CaV2O6 (C2/m) by DFT (r2SCAN) => electronic permittivity by r2SCAN 3.93
HgHfF6 (I4/m) by DFT (r2SCAN) => formation energy -3.10 eV per atom
NbH (Cmme) by DFT (r2SCAN) => density 7.47 g/cm³, energy above competing phases 72 meV/atom, cohesive energy 4.59 eV/atom, states at Fermi level 0.21 per eV per atom; vs experiment: NbH (phase not stated): density 7.6 g/cm³
Ca2AuGe (Amm2) by DFT-PBEsol => formation energy -0.67 eV per atom
SrCd2As2 (P-3m1) by r²SCAN+rVV10 => static dielectric constant 19.2
CaHf2N3 (P63/mmc), wavelength: 633, thickness: 10 by DFT-PBEsol => yellowness b* -18, chroma C* 18, share of sunlight that a flat surface absorbs 59 %, transmittance of daylight through a film 10 nm thick 75 %, width of the hyperbolic range of photon energy 0.00 eV, contrast of the reflectance between polarisations at 633 nm 14 points
Hg2Cd(TeO3)2 (R3) by DFT (r2SCAN) => formation energy -0.84 eV per atom
CrFeP4 (P2/m) by DFT (r2SCAN) => volume 13.7 Å³ per atom
Ag2CO3 (P21/m) by HSE06+D3 => theoretical band gap 2.01 eV; vs experiment: band gap 2.5 eV (monoclinic)
cubic ReO3 by r²SCAN, from the Fermi surface => mean plasma frequency 5.86 eV; vs experiment: plasma energy 5.5 eV
Cd2Nb2O7 (Fd-3m) by r²SCAN with independent particles and HSE06's gap, at long wavelengths => long-wave birefringence by independent particles 0.000, long-wave refractive index by independent particles 2.28
IO2F (C2) by DFT (r2SCAN) => magnetic moment 0.00 μB per atom
SrNiN (P4/mmm) by r²SCAN+rVV10 => volume 16.9 Å³ per atom
Cs2SrCdBr6 (P21/c) by hybrid DFT (HSE06) => theoretical band gap 4.55 eV
Os2Rh (Cmcm), wavelength: 633, thickness: 10 by r²SCAN, from the optical spectrum => plasma energy of the free electrons 5.18 eV
HfSb2 (P4/nmm) by r²SCAN, from the Fermi surface => mean plasma frequency 4.25 eV
Li8Zr5S14 (C2/m) by DFT (r2SCAN) (remark: without LO-TO splitting) => highest zone-center phonon 422 cm⁻¹
SrMgIn4P4 (R-3m) by DFT-PBE => formation energy -0.45 eV per atom
Nowotny–Juza LiCdAs, temperature: 300, grain: 50 by DFT (r2SCAN) => lattice thermal conductivity along c at 300 K by the Boltzmann equation in r2SCAN 7.51 W/(m K), share of the lattice thermal conductivity in r2SCAN at 300 K that is left in grains of 50 nm 28 %
BaPtSb (P63/mmc) by DFT (r2SCAN) => phonon-limited resistivity at 300 K 63.7 μΩ cm
GdCo2B6 (Immm) by PBEsol, Reuss's bound at 300 K => Reuss bulk modulus at 300 K by PBEsol 232.1 GPa
Sc2HfSe4 (P2/m) by r²SCAN+rVV10 => formation energy -1.75 eV per atom
LiAu2 (I4/mmm) by phonons alone in PBEsol, at 300 K => mean free path of electrons at 300 K 27.7 nm
HgTiO3 (R-3c) by r²SCAN, of the electrons alone, at long wavelengths => refractive index 2.758, birefringence 0.127
Na2BaTeCl2 (P-3m1) by vdW-DF-cx => formation energy -1.77 eV per atom
Rb2GeAs2 (Ibam) by DFT-PBE => formation energy -0.40 eV per atom
alpha-PbF2 (Pnma) by DFT (r2SCAN) => density 8.50 g/cm³, energy above competing phases -196 meV/atom, cohesive energy 4.08 eV/atom; vs experiment: density 8.52 g/cm³ (α, ambient), cohesive energy 244.2 kcal/mol (PbCl2 type)
In4Sn (R-3m) by r²SCAN+rVV10 => density 7.37 g/cm³, cohesive energy 2.77 eV/atom, states at Fermi level 0.47 per eV per atom
ZnPt(CN)4 (I-4m2) by DFT (r2SCAN) (remark: without LO-TO splitting) => highest zone-center phonon 2281 cm⁻¹
Zr2SiAs3 (P-4m2) by DFT (r2SCAN) => theoretical band gap 0.00 eV
As2Te2Se (R-3m) by rev-vdW-DF2 => volume 26.8 Å³ per atom
VCrH2 (P2/m) by DFT (r2SCAN) => magnetic moment 0.00 μB per atom